First-principles data

(001) VRe2O9 surface (P4/ncc) | r²SCAN+rVV10 | ionization potential 6.83 eV
spinel dimagnesium silicate | AFQMC on the volume (with the RPA's size correction) | bulk modulus K calculated with AFQMC 200 GPa | equilibrium volume V_0 from auxiliary-field QMC 9.38 Å3/atom | AFQMC volume correction 0.2 % [experiment: bulk modulus 184 GPa (spinel, 300 K), volume 9.36 Å³/atom (diffraction)]
P2Cl4 (tetrachlorodiphosphine) (P21/c) | rev-vdW-DF2 | atomic volume 26.9 Å3/atom
Cs2CoPd2S4 (Fmmm) | HSE | formation enthalpy -0.91 eV per atom